1. rock salt rubidium chloride: revPBE+D3 cell volume per atom 37.0 A^3/atom [measured: volume 35.63 Å³/atom (diffraction)]
2. tetragonal yttrium lithium fluoride: DFT (PBE) cell volume per atom 12.3 A^3/atom [measured: volume 11.93 Å³/atom (diffraction)]
3. La2S5Zr (Pnma): revPBE cell volume per atom 22.7 A^3/atom [measured: volume 21.71 Å³/atom (100 K, diffraction)]
4. α-titanium silicocarbide: PBE+D3 cell volume per atom 11.7 A^3/atom [measured: volume 11.89 Å³/atom (diffraction)]
5. MoPt2-type VPt2 (Immm): r²SCAN-L cell volume per atom 14.7 A^3/atom [measured: volume 14.39 Å³/atom (diffraction)]
6. HoPt3 (Pm-3m): RPBE cell volume per atom 17.7 A^3/atom [measured: volume 16.78 Å³/atom (diffraction)]
7. K2NiF4-type distrontium ruthenate: hybrid DFT (HSE06) cell volume per atom 13.6 A^3/atom [measured: volume 13.60 Å³/atom (diffraction)]
8. InKO6Te2 (Pnma): rev-vdW-DF2 cell volume per atom 16.0 A^3/atom [measured: volume 16.01 Å³/atom (298 K, diffraction)]
9. tantalum nickel sulfide (Ta2NiS5) (Cmcm): optB86b-vdW cell volume per atom 19.5 A^3/atom
10. tungsten tetrachloride (WCl4) (C2/m): optB86b-vdW cell volume per atom 23.1 A^3/atom
11. 2-manganese tetraphosphide: PBE+U cell volume per atom 19.4 A^3/atom [measured: volume 14.61 Å³/atom (diffraction)]
12. thallium lead iodide (TlPbI3) (Cmcm): hybrid DFT (HSE06) cell volume per atom 43.0 A^3/atom [measured: volume 40.81 Å³/atom (diffraction)]